Simulation summary

[MACE-MPA-0 (machine-learned potential)] Fe2CoNi2 (space group Cm): V/N = 11.4 Å³/atom
[PBEsol] B₂PSb (space group R3m, No. 160): V/N = 14.6 Å³/atom
[MACE-MPA-0 (machine-learned potential)] CoNiTe₄ (space group P3̄m1, No. 164), 1/1 superlattice: modulus of rigidity (Hill average) = 19.76 GPa, Hill-averaged Young's modulus = 52.12 GPa, c11 = 112.8 GPa, c12 = 48.27 GPa, c13 = 28.01 GPa, c33 = 47.79 GPa
[EAM (force field)] FeCuNi₂ (space group P2/m, No. 10): incompressibility = 144 GPa
[r2SCAN] Fe₄NiPtB₆ (space group Amm2, No. 38), 1/1 superlattice: total magnetic moment per atom = 0.46 μ_B/atom
[PET-OMat-S (machine-learned potential)] ScTlSeS (space group P2/m), 1 + 1 superlattice: modulus of rigidity (Hill average) = 26.33 GPa, Hill-averaged Young's modulus = 66.37 GPa, isotropic Poisson ratio (VRH) = 0.260, polycrystalline longitudinal sound velocity = 3.697 km/s, polycrystalline transverse sound velocity = 2.104 km/s, θD from the mean sound velocity = 237.7 K
[r2SCAN+rVV10] SbBiSeTe₂, sheet (remark: doubtful): ionization potential (IP) = 5.33 eV
[PBEsol] ordered Hf₁.₅Zr₁.₅CN (space group Pm, No. 6), 1/1 superlattice (remark: doubtful: it includes the strain energy of another functional's geometry): E_f = -1.23 eV/atom
[revPBE] WS₂, sheet, 180°-twisted bilayer, S-on-S stacking: ionization potential (IP) = 5.40 eV
[PBE] anatase HfO₂ (space group I4₁/amd, No. 141): V/N = 14.1 Å³/atom; vs measured: HfO2 (P21/c): volume 11.53 Å³/atom (diffraction)
[r2SCAN+rVV10] SnS₂, sheet, 2L, parallel orientation, S eclipsing S: ionization potential (IP) = 7.05 eV
[PET-OMAD-S+D3(BJ) (machine-learned potential)] Bi₂S₃, sheet, parallel-stacked bilayer with S directly above non-interfacial S: bilayer binding energy = 0.544 J m⁻²